Simulation summary

hexagonal Zr2AgZn6 (space group P6/mmm, #191), V_Zr[0] center, 27-atom host supercell by GGA-PBEsol => density of electronic states g(E) within roughly 0.4 eV on either side of the Fermi level 0.512 states/eV per atom
hexagonal YbPdPb (10-10) surface (space group P-62m, #189), 20.3 Å thin film by BEEF-vdW => workfunction 3.57 eV
cubic NpO2 (1 1 0) surface (space group Fm-3m, #225), 3.8 Å thin film by PBEsol+U => largest atomic spin magnetic moment 3.071 μB
Ca4Au3Sb (space group I4/mmm), Ni substituting for Au (14-fold site), 1 in 12 by GGA-PBEsol (remark: doubtful) => M_tot per cell 0.248 μB
monoclinic CaNi4Au8 (space group C2/m, #12), Au_i[0] center, 26-atom host supercell by r2SCAN meta-GGA (remark: doubtful: a label or description may not fit the structure that was computed) => greatest distance moved by any host atom 3.087 Å
triclinic ZnVO3 (0 0 1) surface (space group P-1, #2), 19.9 Å thin film by r2SCAN+rVV10 => ionization potential 5.15 eV
ZrNi2Si2 (space group I4/mmm) by mBEEF => density of electronic states g(E) within roughly 0.4 eV on either side of the Fermi level 0.572 states/eV per atom
cubic Nb2Ru6B (1 1 1) surface (space group Fm-3m, #225), 18.2 Å thin film by GGA-PBEsol => surface energy γ 3.01 J/m^2
BaPbSn2O6 (space group P4/mmm) by SevenNet-0 (machine-learned potential) => average volume per atom 14.4 Å3/atom
SrPbSn2O6 (space group Imm2), neutral O vacancy (site 2 of 3), 30-atom cell, from the pure elements by r2SCAN meta-GGA => E_f 4.45 eV
triclinic In3Al3PAs5 (space group P1, #1), N_P center, 1 out of 4 by HSE06 hybrid DFT (remark: doubtful: it includes the strain energy of another functional's geometry) => ΔE_sub 1.19 eV
Ga3Al2As5 (space group I-4m2), (100) surface, 4.0 Å film by DFT-LDA => electron affinity χ 3.77 eV
tetragonal MgNiSi (space group P4/nmm, #129), Mg_i[0] center, pure-element reservoirs, 48-atom supercell by MACE-MPA-0 (machine-learned potential) (remark: doubtful: a label or description may not fit the structure that was computed) => E_f 0.97 eV
Sc5RuPd4 (space group P4/mmm), (110) surface, 6.9 Å film by vdW-DF-C09 (remark: doubtful: it includes the strain energy of another functional's geometry) => surface energy γ 1.82 J/m^2
triclinic TaNb3Sn2O12 (space group P1, #1) by MACE-MPA-0 (machine-learned potential) => average volume per atom 13.6 Å3/atom
trigonal MgLaCuP2 (11-20) surface (space group P3m1, #156), 6.2 Å thin film by MACE-MPA-0 (machine-learned potential) => surface energy γ 0.90 J/m^2
tetragonal Mg4Ag4BiSb3 (space group I4mm, #107) by WC (remark: doubtful: it includes the strain energy of another functional's geometry) => E_f -0.20 eV/atom
Y5CS5 (space group P-1), neutral C interstitial, 33-atom cell, from the pure elements by r2SCAN meta-GGA => E_f -0.39 eV
YFe2SiP (space group I4mm), Pt substituting for Fe, 1 in 10 by DFT-LDA (remark: doubtful: it includes the strain energy of another functional's geometry) => ΔE_sub -0.15 eV
orthorhombic Y2ScAu (1 0 0) surface (space group Imm2, #44), 7.1 Å thin film by GGA-PBEsol => workfunction 3.17 eV
orthorhombic Nb5Cr (space group Cmmm, #65) by HSE12s => density of electronic states g(E) within roughly 0.2 eV on either side of the Fermi level 1.040 states/eV per atom
tetragonal LaCu2Zn4 (space group I4/mmm, #139), Y_La center, 1 out of 4 by HSE12s => density of electronic states g(E) within roughly 0.4 eV on either side of the Fermi level 0.283 states/eV per atom
rhombohedral Pd2Ni2Zn3 (space group R-3m, #166) by MACE-MPA-0 (machine-learned potential) (remark: without LO-TO splitting) => highest phonon wavenumber at q = 0 (without LO–TO splitting) 202 cm^-1
hexagonal BaAgBi (space group P63/mmc, #194) by PET-OMAD-S (machine-learned potential) => average volume per atom 32.1 Å3/atom [experiment: volume 32.39 Å³/atom (diffraction)]
triclinic Hf3Nb4C2N5 (space group P1, #1), Se_N center (site 3 of 5), 1 out of 10 by r2SCAN meta-GGA (remark: doubtful: the cells may differ in a second way, such as a distortion that only some of them made, so their differences needn't come from the stated change) => density of electronic states g(E) within roughly 0.4 eV on either side of the Fermi level 0.293 states/eV per atom
trigonal W2V2S5Te3 (space group P3m1, #156) by r2SCAN+rVV10 => density of electronic states g(E) within roughly 0.4 eV on either side of the Fermi level 0.266 states/eV per atom, near-E_F spin polarization -6.88 %, largest atomic spin magnetic moment 1.109 μB
cubic CsLi3Nb4S12 (space group Im-3, #204) by HSE06 hybrid DFT => average volume per atom 19.7 Å3/atom
monoclinic Fe3Pt4Ni2 (1 0 0) surface (space group C2/m, #12), 3.9 Å thin film by AM05 => density of electronic states g(E) within roughly 0.2 eV on either side of the Fermi level 1.203 states/eV per atom, near-E_F spin polarization -63.12 %, largest atomic spin magnetic moment 3.202 μB
Hf4SbAsP2 (space group P-6m2), (11-20) surface, 7.4 Å film by GGA-PBEsol => surface energy γ 1.82 J/m^2
Ag2CoAlF7 (space group Imma), neutral Ag vacancy (4-fold site), 44-atom cell by GGA-PBEsol => calculated ε(lowest unoccupied) − ε(highest occupied) 0.000 eV
orthorhombic BaHgSnS4 (space group Ama2, #40), Pb_Ba center, 1 out of 4 by HISS => calculated largest energy gap near the Fermi level 3.610 eV, calculated ε(lowest unoccupied) − ε(highest occupied) 3.610 eV [experiment: undoped BaHgSnS4 (Ama2): band gap 2.77 eV (powder)]
orthorhombic Cd5S2Te3 (1 0 0) surface (space group Imm2, #44), 4.4 Å thin film by HSE06 hybrid DFT => average distance from each atom to its closest neighbor 2.587 Å, film thickness t from the outermost nuclear positions 3.215 Å, shortest interatomic distance d_min 2.461 Å